Simulation summary

- orthorhombic Y$_8$Ru$_3$Au$_2$ [No. 65]: DFT-r2SCAN main component V$_{zz}$ of the EFG tensor at Au -6.19 ×10²¹ V/m², Au-site field-gradient asymmetry parameter 0.50, magnitude of the Au quadrupole coupling constant 81.9 MHz, highest Au NQR frequency 42.6 MHz
- Ba2Ca2Bi2Se [I4/mmm], electrons: HSE06 + SOC (PF/τ)_max (600 K) 8.5 ×10¹⁰ W/(m K² s), (PF/τ)_max (900 K) 20 ×10¹⁰ W/(m K² s)
- monoclinic NiN$_2$Se$_2$ [No. 12]: r²SCAN+rVV10 lattice vibrational free energy at 298 K -3 meV atom⁻¹
- trigonal BaBi(PO$_4$)$_2$ [No. 147]: DFT-r2SCAN in-plane electron effective mass m*$_{ab}$ 4.1 m0, electron effective mass m$_e$* along the c direction 36 m0
- orthorhombic HfO$_2$ [No. 29], Pd substituting for Hf, optimal growth conditions for forming the defect: r²SCAN with HSE06 band edges ΔE$_f$(q = +2) with the Fermi energy at the VBM 1.01 eV, ΔE$_f$(q = +1) with the Fermi energy at the VBM 1.23 eV, ΔE$_f$(q = 0) with the Fermi energy at the VBM 2.05 eV, ΔE$_f$(q = -1) with the Fermi energy at the VBM 4.17 eV, ΔE$_f$(q = -2) with the Fermi energy at the VBM 7.09 eV, ΔE$_f$(q = -3) with the Fermi energy at the VBM 11.00 eV
- K2Ge(IO3)6 [R-3], Ga on Ge's site: r²SCAN with HSE06 band edges (3+/0) charge transition level above the VBM 0.79 eV, (3+/0) charge transition level below the CBM 3.74 eV
- rhombohedral Mg$_3$Si$_9$B$_{36}$C [No. 160], absolute temperature 300 K: DFT-r2SCAN frequency at 50% cumulative lattice thermal conductivity 269 cm^-1
- tetragonal LaAuSi$_3$ [No. 107]: DFT-r2SCAN main component V$_{zz}$ of the EFG tensor at Au -6.74 ×10²¹ V/m², Au-site field-gradient asymmetry parameter 0.00
- orthorhombic TiVO$_4$ [No. 31]: r²SCAN+U O a-axis RMS displacement at 298 K 0.084 Å, rms displacement of O along the b axis at 298 K 0.082 Å, u$_{rms}$ of O along c at 298 K 0.073 Å
- P-43m Cu3NbS4(110) on Pnma GdGaO3(001): r²SCAN+rVV10 interface separation energy 1.00 J/m2, interface dipole barrier 1.89 eV
- LaPO4 [P21/c]: GW (G₀W₀@r²SCAN) calculated minimum direct band gap 8.80 eV, calculated SOC-corrected band gap 8.66 eV, calculated SOC-corrected minimum direct gap 8.77 eV [experiment: optical gap = 8.0 eV (host exciton creation energy near 10 K), band gap = 8.7 eV]
- tetragonal CeNi$_2$B$_2$C [No. 139]: DFT-r2SCAN lowest plasmon energy 14.62 eV, hyperbolic window width 0.00 eV
- tetragonal ordered In$_{0.75}$Ga$_{0.25}$ [No. 123]: DFT-r2SCAN convex hull distance ΔE$_{hull}$ 72 meV atom⁻¹
- Ag2BiInS4 [Pmn21]: r²SCAN+rVV10 Ag a-axis RMS displacement at 298 K 0.185 Å, rms displacement of Ag along the b axis at 298 K 0.203 Å, u$_{rms}$ of Ag along c at 298 K 0.205 Å, Bi a-axis RMS displacement at 298 K 0.120 Å, rms displacement of Bi along the b axis at 298 K 0.167 Å, u$_{rms}$ of Bi along c at 298 K 0.181 Å
- orthorhombic Nb$_4$Cr$_3$Ru [No. 47]: DFT-r2SCAN elastic tensor component C$_{66}$ 36.2 GPa
- LaPd6Au [P4/mmm]: DFT-r2SCAN magnitude of the Au quadrupole coupling constant 42.5 MHz, highest Au NQR frequency 21.3 MHz
- rhombohedral Sc$_2$MgZr [No. 160]: DFT-r2SCAN main component V$_{zz}$ of the EFG tensor at Mg -1.87 ×10²¹ V/m², Mg-site field-gradient asymmetry parameter 0.00, magnitude of the Mg quadrupole coupling constant 9.00 MHz, highest Mg NQR frequency 2.70 MHz, main component V$_{zz}$ of the EFG tensor at Zr 5.73 ×10²¹ V/m², Zr-site field-gradient asymmetry parameter 0.00
- WSi$_2$(001) on a rhombohedral GeTe(11$\bar{2}$0) substrate: r²SCAN+rVV10 with HSE06 band edges (remark: this method failed a lab check: a barrier's change between two metals on one substrate) p-type Schottky barrier height 0.04 eV
- Sc$_{0.8}$Al$_{0.2}$O$_{1.5}$/Si insulator-semiconductor interface: DFT-r2SCAN (remark: a learned potential made the glass; this method failed its lab check) dielectric layer mass density 3.555 g cm⁻³, ε$_∞$ of the gate dielectric 3.908
- Cd4TeSe3 [Pmm2]: r²SCAN+rVV10 and r²SCAN polaron effective mass m$_p$* (holes) 0.54 m0
- cubic IrSb$_3$ [No. 204]: DFT-r2SCAN main component V$_{zz}$ of the EFG tensor at Ir -3.64 ×10²¹ V/m², Ir-site field-gradient asymmetry parameter 0.00, magnitude of the Ir quadrupole coupling constant 71.8 MHz, highest Ir NQR frequency 35.9 MHz
- Ti5VZn4 [P4/mmm]: r²SCAN + SOC MAE/V 0.033 MJ/m³, magnetocrystalline anisotropy (MCA) 0.032 meV per magnetic atom
- orthorhombic Cu$_2$ZnGeSe$_2$S$_2$ [No. 42]: DFT-r2SCAN Cu RMS displacement per axis at 298 K 0.123 Å, Zn RMS displacement per axis at 298 K 0.110 Å, Ge RMS displacement per axis at 298 K 0.087 Å, Se RMS displacement per axis at 298 K 0.094 Å, S RMS displacement per axis at 298 K 0.093 Å
- La6IO12 [R-3]: DFT-r2SCAN magnetization M 0.00 Bohr magnetons per atom